D019 Mn3Ge by r2SCAN => average volume per atom 13.7 Å³ per atom
Ga2SiTe (space group I-42d) by HSEsol => average volume per atom 25.2 Å³ per atom
GeSi2As3 (space group C2/m) by rev-vdW-DF2 => average volume per atom 23.2 Å³ per atom
Ba3Y2Cu2PtO10 (space group C2/m) by HSE06 => average volume per atom 14.3 Å³ per atom [measured: volume = 14.38 Å³/atom (diffraction)]
HfMnAl (space group Imma) by r2SCAN => average volume per atom 16.6 Å³ per atom
Na7Al3O8 (space group P-1) by r²SCAN+rVV10 => average volume per atom 12.6 Å³ per atom [measured: volume = 12.83 Å³/atom (diffraction)]
Cs2MgF4 (space group I4/mmm) by r2SCAN => average volume per atom 18.4 Å³ per atom
VTcOF5·4H2O (space group P21) by r²SCAN+U+rVV10 => average volume per atom 8.8 Å³ per atom
Zr2CS MAX phase (space group P63/mmc) by r2SCAN => average volume per atom 15.5 Å³ per atom [measured: volume = 15.12 Å³/atom (diffraction)]
Ta4GaC3 (space group P63/mmc) by r2SCAN => average volume per atom 12.7 Å³ per atom
BaSiSe3 (space group C2/m) by r²SCAN+rVV10 => average volume per atom 28.3 Å³ per atom
GeO (space group P212121) by r2SCAN => average volume per atom 15.4 Å³ per atom
Zr5Te4 (space group I4/m) by r²SCAN+rVV10 => average volume per atom 25.1 Å³ per atom [measured: volume = 24.74 Å³/atom (293 K, diffraction)]
BaAlBO4 (space group Cm) by r²SCAN+rVV10 => average volume per atom 13.4 Å³ per atom
Ge3TeSe2 (space group P3m1) by r²SCAN+rVV10 => average volume per atom 24.2 Å³ per atom
AgMg2AlS4 (space group I-42m) by r2SCAN => average volume per atom 22.0 Å³ per atom